When SnSi<sub>5</sub>C<sub>6</sub> in #5 ((100) plane strained biaxially by +0.8%) is calculated with GLLB-SC, the theoretical smallest direct gap is 2.656 eV.
When GaIn<sub>2</sub>BaNaP<sub>4</sub> in #111 (uniaxial strain ε = -4.5% along [001]) is calculated with PET-MAD-S 1.6 (machine-learned potential), the energy relative to the unstrained cell is 5.989 meV/atom and the uniaxial stress, positive in tension is -1.479 GPa.
We ran DFT (LDA) on CoFe<sub>7</sub> in #187 (at p = 4 GPa) and found that its density of states within about 0.2 eV of the Fermi level is 1.230 states/eV per atom.
When Zn<sub>4</sub>BeTe<sub>5</sub> in #119 is calculated with vdW-DF-cx, the hole mass (harmonic mean over directions) is 0.207 m_e.
When In<sub>2</sub>SbAs in #115 ((001) plane strained biaxially by +2%) is calculated with DFT (PBE), the theoretical band gap is 0.0 eV. When InAs0.50Sb0.50 (alloy, zinc blende, F-43m) is measured, the band gap is 0.11 eV (film, 5 K, magneto-infrared transmission).
When ZrSi<sub>5</sub>Ge<sub>6</sub> in #5 is calculated with DFT (PBEsol), the density is 4.104 g/cm³, the mean distance to the nearest neighbour is 2.418 Å, the lattice constant a is 12.66 Å, the lattice constant b is 5.701 Å, the lattice constant c is 7.872 Å and the β of the conventional cell is 108.1 °.
We ran SevenNet-0 (machine-learned potential) on AlPO<sub>4</sub> in #82 (remark: without LO-TO splitting) and found that its top optical phonon is 1083 cm-1.
We ran MACE-MPA-0 (machine-learned potential) on PbSnSi<sub>6</sub> in #111 (with the lattice vectors of SnGeSi<sub>6</sub>) and found that its shear modulus (Hill average) is 25.15 GPa, its Young's modulus (Hill average) is 69.75 GPa, its elastic constant C11 is 125.7 GPa, its elastic constant C12 is 87.17 GPa, its elastic constant C13 is 91.42 GPa and its elastic constant C33 is 133.5 GPa.
We ran DFT (PBE) on BiInGe<sub>2</sub>P<sub>4</sub> in #82 and found that its density is 5.046 g/cm³, its mean distance to the nearest neighbour is 2.474 Å, its lattice constant a is 6.487 Å, its lattice constant c is 9.275 Å and its mean distance from the In site to its 4 nearest neighbours is 2.720 Å.
When an ultrathin sheet of GaInS<sub>2</sub> is calculated with DFT (PBE) (remark: doubtful), the ionization energy is 6.5 eV.
We ran PET-OMat-S+D3(BJ) (machine-learned potential) on 2H-SnS<sub>2</sub> in #164 and found that its volume is 23 Å³/atom.
When BiAgSe<sub>2</sub> in #123 is calculated with WC, the theoretical band gap is 0.0 eV. In the lab, BiAgSe2 (P-3m1) shows a band gap of 0.6 eV (at an unstated temperature).
We ran DFT (PBEsol) on CuIr in #187 and found that its resistivity times mean free path, ρλ (mean over directions) is 6.430 10⁻¹⁶ Ω m², its resistivity times mean free path, ρλ (in the basal plane) is 5.900 10⁻¹⁶ Ω m², its resistivity times mean free path, ρλ (along c) is 7.838 10⁻¹⁶ Ω m², its Poisson's ratio (Hill average) is 0.340, its longitudinal speed of sound in a polycrystal is 4.922 km/s and its transverse speed of sound in a polycrystal is 2.425 km/s.
We ran DFT (PBEsol) on WN<sub>2</sub> in #187 (uniaxial strain ε = +1% along [1-100]) and found that its lowest optical phonon at the zone centre (negative if imaginary) is 557.0 cm⁻¹, its mean electronic relative permittivity is 13.68 and its long-wavelength refractive index (mean over directions) is 3.699.
We ran PET-OMAD-S (machine-learned potential) on MoSiC<sub>2</sub> in #115 ((001) plane strained biaxially by +2%) and found that its energy relative to the unstrained cell is 5.764 meV/atom and its mean in-plane stress, positive in tension is 3.933 GPa.
We ran DFT (PBEsol) on ScLaSi<sub>2</sub>O<sub>7</sub> in #5 (with the lattice vectors of LuScSi<sub>2</sub>O<sub>7</sub>) and found that its theoretical smallest direct gap is 5.087 eV.
When Zr<sub>3</sub>HfS<sub>8</sub> in #12 is calculated with DFT (PBE), the energy of formation is -1.3 eV/atom.
When Mo<sub>4</sub>S<sub>3</sub>Te<sub>5</sub> in #6 ((001) plane strained biaxially by +3%) is calculated with PBE0, the theoretical band gap is 1.4 eV.
We ran BLYP on Au6InSn in P4/mmm and found that its volume is 21 Å³/atom.
We ran hybrid DFT (HSE06) on a sheet of CrOBr and found that its ionization energy is 6.9 eV.
We ran DFT (PBEsol) on CrSi<sub>2</sub> in #181 (uniaxial strain ε = +2.4% along [0001]) and found that its mean transverse strain is -0.502 %.
When Pt<sub>8</sub>GeSi<sub>7</sub> in #6 (uniaxial strain ε = -1% along [001]) is calculated with DFT (PBEsol), the volume is 15 Å³/atom.
When Heusler SnNi<sub>2</sub>Mn in #225 (uniaxial strain ε = -1% along [110]) is calculated with DFT (PBEsol), the volume is 13 Å³/atom. As measured, unstrained SnNi2Mn (Fm-3m) has a volume of 13.85 Å³/atom (diffraction).
We ran WC on MoTi in #65 and found that its density of states within about 0.2 eV of the Fermi level is 1.165 states/eV per atom and its mean Fermi velocity is 4.554 10⁵ m/s.
When K₄ZnAsP in R3m is calculated with DFT (PBE), the mean electron mass is 0.27 m_e.
We ran hybrid DFT (HSE06) on MoW<sub>3</sub>Se<sub>4</sub>Te<sub>4</sub> in #25 (uniaxial strain ε = -2% along [001]) and found that its theoretical smallest direct gap is 1.354 eV.
We ran DFT (PBEsol) on cubic SnBaO<sub>3</sub> (remark: doubtful: the gap is so narrow that the bands may be crossed or inverted) and found that its theoretical band gap is 0.1 eV. In experiments on SnBaO3 (Pm-3m), the band gap is 3.1 eV (perovskite).
When V<sub>2</sub>SiN in #123 is calculated with PET-OMat-S (machine-learned potential) (remark: not the ground state), the energy of formation is -0.1 eV/atom.
We ran DFT (PBEsol) on Rh<sub>2</sub>Sr in #227 and found that its energy of formation is -0.2 eV/atom.
We ran DFT (PBE) on Y<sub>2</sub>Se<sub>2</sub>Te in #119 and found that its elastic constant C44 is -56.56 GPa.
When MgZnO2 in R-3m (+1% uniaxial strain along [11-20]) is calculated with MACE-MPA-0 (machine-learned potential), the energy relative to the unstrained cell is 0.675 meV/atom and the uniaxial stress, positive in tension is 2.160 GPa.
When B<sub>8</sub>N<sub>6</sub>PAs in #25 (at p = 1.5 GPa) is calculated with PBE+D3(BJ), the volume is 10 Å³/atom.